With rVV10, we obtain for C13H10N4Te5 (C2) a harmonic average of the effective mass of holes over crystal directions of 1.116 m_e.

With r2SCAN+D4, we obtain for ordered Mg0.5Zn0.5GaAlO4 (No. 44) (under biaxial strain of -1.5% in the (001) plane) (remark: doubtful) a harmonic average of the effective mass of holes over crystal directions of 1.642 m_e.

Calculations on C6H7NO3 (No. 11) (at 1.5 gigapascals) with r2SCAN+rVV10 (remark: doubtful) yield a harmonic average of the effective mass of holes over crystal directions of 2.160 m_e.

With rSCAN, we obtain for AgGaO2 (Pna21) (remark: doubtful) a harmonic average of the effective mass of holes over crystal directions of 5.214 m_e.

With GGA-PBEsol, we obtain for ScBiSe3 (P-1) a harmonic average of the effective mass of holes over crystal directions of 0.396 m_e.

Calculations on Mg1 Na2 S4 Sn1 (No. 111) with HSE06 hybrid DFT (remark: doubtful: two programs disagree under PBEsol) yield a harmonic average of the effective mass of holes over crystal directions of 1.854 m_e.

Calculations on β-FeSi2 ((100) in-plane biaxial strain of +3%, no out-of-plane cell relaxation) with r2SCAN meta-GGA yield a harmonic average of the effective mass of holes over crystal directions of 0.256 m_e, a total energy per atom referenced to zero strain of 33.36 meV per atom and an average in-plane stress (tensile positive) of 13.53 GPa. When unstrained FeSi2 (Cmce) is measured, the hole mass is 0.9 m_e (multi-band fit to Udono's measured conductivity).

With r2SCAN+D3(BJ), we obtain for CNH6F (R3m) (remark: doubtful) a harmonic average of the effective mass of holes over crystal directions of 3.706 m_e.

With mBEEF, we obtain for Ag1 Sc1 Se2 (No. 164) (under biaxial strain of +0.75% in the (10-10) plane) a harmonic average of the effective mass of holes over crystal directions of 0.311 m_e, a total energy per atom referenced to zero strain of -0.402 meV per atom and an average in-plane stress (tensile positive) of -0.107 GPa.

With r2SCAN meta-GGA, we obtain for Li6PO5Cl (F-43m) (remark: doubtful) a harmonic average of the effective mass of holes over crystal directions of 3.382 m_e.

Calculations on Br1 Cl3 O1 W1 (No. 1) with rev-vdW-DF2 (remark: doubtful) yield a harmonic average of the effective mass of holes over crystal directions of 1.579 m_e.

With GLLB-SC, we obtain for Mg3Cd3S4Se2 (P3m1) (+1.5% biaxial strain in the (0001) plane) a harmonic average of the effective mass of holes over crystal directions of 0.572 m_e.

Calculations on Ba4 Li1 O12 Ta3 (No. 229) with GGA-PBEsol (remark: doubtful) yield a harmonic average of the effective mass of holes over crystal directions of 1.595 m_e.

With r2SCAN meta-GGA, we obtain for Mg1 O6 Ta2 (No. 136) (under biaxial strain of -3% in the (001) plane) a harmonic average of the effective mass of holes over crystal directions of 1.759 m_e, a total energy per atom referenced to zero strain of 23.88 meV per atom and an average in-plane stress (tensile positive) of -11.51 GPa.

With DFT-LDA, we obtain for Mg1 Mo1 N2 (No. 194) a harmonic average of the effective mass of holes over crystal directions of 0.396 m_e.

With GGA-PBEsol, we obtain for Li2CdSiS2Se2 (Cc) a harmonic average of the effective mass of holes over crystal directions of 0.811 m_e.

Calculations on ordered Sn0.5Ge0.5S0.5Te0.5 (No. 6) ([010] axis strained by +3%, remaining dimensions unchanged) with r2SCAN+rVV10 yield a harmonic average of the effective mass of holes over crystal directions of 0.268 m_e, a total energy per atom referenced to zero strain of 5.061 meV per atom and a uniaxial normal stress (compression negative) of 2.083 GPa.

With SOGGA, we obtain for O6 Si2 Sr1 Zn1 (No. 148) a harmonic average of the effective mass of holes over crystal directions of 1.871 m_e.

Calculations on CaPb2Hf3O9 (Cmmm) (at 1.5 GPa) with vdW-DF-cx (remark: doubtful) yield a harmonic average of the effective mass of holes over crystal directions of 1.652 m_e.

With rSCAN, we obtain for ordered Ba0.5Sr0.5ZrO3 (No. 44) (uniaxial [100] strain of +2%) (remark: doubtful) a harmonic average of the effective mass of holes over crystal directions of 2.419 m_e.

With PBEsol+SOC, we obtain for perovskite CsCaH3 (Pm-3m) a harmonic average of the effective mass of holes over crystal directions of 0.814 m_e.

Calculations on BAsH5Br (Cmc21) with r2SCAN+D3(BJ) (remark: doubtful) yield a harmonic average of the effective mass of holes over crystal directions of 3.172 m_e.

Calculations on Ga2 P2 Sr1 (No. 194) with r2SCAN meta-GGA yield a harmonic average of the effective mass of holes over crystal directions of 0.154 m_e and a median energy of optical excitations of 4.017 eV.

Calculations on ordered Rb0.5K0.5PbBi (No. 156) with MGGAC yield a harmonic average of the effective mass of holes over crystal directions of 0.292 m_e.

Calculations on Pt1 S6 Sn1 Zr1 (No. 156) (under biaxial strain of +0.5% in the (0001) plane) with rev-vdW-DF2 yield a harmonic average of the effective mass of holes over crystal directions of 1.483 m_e, a total energy per atom referenced to zero strain of 0.487 meV per atom and an average in-plane stress (tensile positive) of 0.838 GPa.

With r2SCAN meta-GGA, we obtain for Al2 Ga2 N1 P3 (No. 8) (under biaxial strain of +2% in the (100) plane) a harmonic average of the effective mass of holes over crystal directions of 0.283 m_e, a total energy per atom referenced to zero strain of 10.28 meV per atom and an average in-plane stress (tensile positive) of 4.547 GPa.

Calculations on Cd1 Na2 Sb2 Sr1 (No. 115) with GGA-PBEsol (remark: doubtful) yield a harmonic average of the effective mass of holes over crystal directions of 1.688 m_e.

Calculations on C6H7BrO3 (No. 1) with DFT-LDA (remark: doubtful) yield a harmonic average of the effective mass of holes over crystal directions of 4.133 m_e.

With r2SCAN meta-GGA, we obtain for Li1 P1 Se1 Te1 (No. 160) (remark: doubtful: the gap is so narrow that the bands may be inverted) a harmonic average of the effective mass of holes over crystal directions of 0.062 m_e.

Calculations on ordered In0.4Al0.2Ga0.4P0.8As0.2 (No. 8) (uniaxial [100] strain of +2.4%) with GGA-PBEsol yield a harmonic average of the effective mass of holes over crystal directions of 0.179 m_e, a total energy per atom referenced to zero strain of 4.484 meV per atom and a uniaxial normal stress (compression negative) of 2.679 GPa.

Calculations on GaSeBr7 (Pc) (+1% uniaxial strain along [100]) with r2SCAN+D3(BJ) (remark: doubtful) yield a harmonic average of the effective mass of holes over crystal directions of 3.540 m_e.

With rev-vdW-DF2, we obtain for montroydite (HgO) (Pnma) (-2.4% biaxial strain in the (010) plane, other dimensions held) (remark: doubtful) a harmonic average of the effective mass of holes over crystal directions of 1.122 m_e.